formula  symmetry  case  method  remark  calculated bandgap [eV]  observed
anhydrite (CaSO4)  -  (010) biaxial strain, ε = -1.5%  HSE06@PBE  -  8.23  -
zinc blende SnC  -  pressure: 12 GPa  GGA-PBEsol  -  1.04  -
CoGa2O4  Fd-3m  -  TASK  doubtful: the result may have an error that comes from the set-up or the analysis  1.67  band gap = 3.55 eV (spinel)
Zr2LaNaO6  Imm2  (001) biaxial strain, ε = +3.6%  HSE06@PBE  -  5.40  -
YCd4AsO4  P4/mmm  -  AM05  -  0.00  -
ordered Mg0.25Zn0.75O  P3m1  -  GW (G₀W₀@PBE)  -  2.38  Mg0.25Zn0.75O (alloy, wurtzite, P63mc): band gap = 3.8 eV (film, 300 K, optical absorption)
ScSbSe2Te  R3m  -  DFT-LDA  -  0.22  -
InNb2C MAX phase  -  (11-20) biaxial strain, ε = +0.75%  optB86b-vdW  -  0.00  unstrained InNb2C (P63/mmc): band gap = 0 eV (a metal, no gap)
BAlAsSb  Pmm2  -  LAK  -  0.00  -
Al2W3Ti3C4  P3m1  -  SCAN  -  0.00  -
TaRb3O8  I-42m  uniaxially strained by +2.4% along [100]  HSE06@PBE  -  5.85  -
AlIn5N6  P-4m2  (001) in-plane biaxial strain of +2.25%, no out-of-plane cell relaxation  GGA-PBEsol  -  0.00  -
olivine MnLiAsO4  -  -  HSE  not the ground state  2.95  -
IrPtO4  Pmmm  -  GGA-PBE  -  0.00  -
C54 NbSi2  Fddd  -  DFT-LDA  -  0.00  NbSi2 (phase not stated): band gap = 0 eV (metallic, no gap)
rutile MgF2  -  (001) biaxial strain, ε = +0.8%  HSE06@PBE  -  9.05  unstrained MgF2 (P42/mnm): band gap = 12.4 eV (reflectance)